Computed values

HISS predicts that PbSn$_4$GeSi$_2$ in Cm, monoclinic has a volume of 29.2 Å³/atom. DFT (r2SCAN) gives CaTiO$_3$ (calcium titanate) in R$\bar{3}$, rhombohedral a lowest optical phonon at the zone centre (negative if imaginary) of 189.9 cm⁻¹, a mean electronic relative permittivity of 4.357, a long-wavelength refractive index (mean over directions) of 2.087 and a birefringence (extraordinary less ordinary index) of -0.225. In the lab, CaTiO3 (Pnma) shows an electronic permittivity of 5.7 (single crystal, infrared reflectivity fit) and a refractive index of 2.35 (average over directions). In the lab, CaTiO3 (perovskite, Pnma) shows a size of the birefringence of 0.017 (at 589 nm).